DFT results

Crystal, Symmetry, System, Method, Remark, Result, experiment
rhombohedral AuAg3In, R3m, "+1.5% biaxial strain in the (0001) plane, other dimensions held", DFT-PBEsol, doubtful, DOS near EF (about ±0.2 eV) 0.324 states/eV per atom; elastic strain energy 5.151 meV atom⁻¹, -
orthorhombic MnIrCoNi5, Pmmm, -, DFT-PBE, -, magnetic moment per atom 1.06 μB per atom, -
Ba3TiO5, I4/mcm, at 16 GPa, DFT-HSE06, -, calculated lowest direct bandgap 3.891 eV, -
cubic GeSn5N8, F-43m, +1.5% uniaxial strain along [001], DFT-r2SCAN, -, elastic strain energy 1.842 meV atom⁻¹; σ_uniaxial (tensile > 0) 3.285 GPa, -
VS2, -, atomically thin sheet, DFT-r2SCAN, doubtful, ionization potential 5.76 eV, -
fcc Pd, -, -, LAK, -, bulk modulus B 131 GPa, "bulk modulus 193 GPa (fcc, 298 K, from elastic constants)"
rhombohedral In3AlO6, R3, -, DFT-HSE06, -, calculated lowest direct bandgap 3.469 eV, -
Cu2InAlO4, C2/m, -0.5% biaxial strain in the (001) plane, DFT-PBEsol, -, lowest Γ-point phonon frequency excluding acoustic modes (imaginary reported as negative) 104.8 cm^-1, -
PtNi3Si4, Pm, -, DFT-PBEsol, -, DOS near EF (about ±0.2 eV) 0.277 states/eV per atom, -
AgIn, P-6m2, -1% uniaxial strain along [11-20], DFT (LDA), -, DOS near EF (about ±0.2 eV) 0.268 states/eV per atom; ⟨vF⟩ 11.56 10⁵ m/s; elastic strain energy 0.349 meV atom⁻¹; σ_uniaxial (tensile > 0) -0.364 GPa, -
rhombohedral MgSiN2, R3m, -1.5% biaxial strain in the (0001) plane, AM05, -, calculated lowest direct bandgap 1.603 eV, "MgSiN2 (Pna21): smallest direct gap 6.35 eV (film, optical transmittance)"
orthorhombic V2O5, Pmmn, -, DFT-HSE06, -, calculated electronic band gap 2.85 eV, band gap 2.23 eV
hcp Ag, P63/mmc, +1.5% biaxial strain in the (11-20) plane, SCC-DFTB (tight binding), -, calculated electronic band gap 0.00 eV, "unstrained Ag (Fm-3m): band gap 0 eV (a metal, no gap)"
mohite (Cu2SnS3), -, -1.6% biaxial strain in the (100) plane, MACE-MPA-0 (machine-learned potential), -, elastic strain energy 4.057 meV atom⁻¹; average in-plane stress (tensile positive) -2.023 GPa, -
cubic CsPbBr3, -, +2% uniaxial strain along [110], HSE06@PBE, -, calculated electronic band gap 1.95 eV, -
Sr2IrO4, I4/mmm, -, DFT (LDA), -, DOS near EF (about ±0.2 eV) 0.549 states/eV per atom, -
TiO2-B, -, -2% uniaxial strain along [010], Buckingham (force field), -, V/N 11.8 A^3/atom, unstrained TiO2 (P42/mnm): volume 10.41 Å³/atom (diffraction)
tetragonal MgTiO3, P4mm, -, GW (G0W0@PBE), -, calculated electronic band gap 4.47 eV, MgTiO3 (R-3): band gap 3.7 eV (298 K)
HgMg3S3Te, Cm, -, DFT-PBEsol, -, electron band mass 0.17 mₑ, -
tetragonal PbSn4SeTe4, I4/mmm, -1% biaxial strain in the (001) plane, DFT-PBEsol, -, unit cell dimension a 4.375 Å; c 31.32 Å; mass per unit volume 7.046 g/cm3; average nearest-neighbor distance 3.062 Å; shortest center-to-vertex distance in the Se coordination polyhedron 2.981 Å; longest Se bond length in the first coordination shell 3.093 Å, -
orthorhombic Ge3Si3N8, Imm2, +2.25% shear strain between [001] and [010], DFT-PBE, -, electron band mass 0.37 mₑ, -
FeCoGa2, P4/mmm, -3.6% uniaxial strain along [110], WC, -, magnetic moment per atom 0.10 μB per atom, -
rhombohedral Ga5P2As3, R3m, -1.5% biaxial strain in the (0001) plane, DFT-PBEsol, -, unit cell dimension a 3.880 Å; c 48.58 Å; mass per unit volume 4.998 g/cm3; average nearest-neighbor distance 2.381 Å; shortest center-to-vertex distance in the As coordination polyhedron 2.404 Å; longest As bond length in the first coordination shell 2.447 Å, -
cubic In3GaAs4, P-43m, +1.6% uniaxial strain along [111], vdW-DF-cx, -, V/N 27.9 A^3/atom, -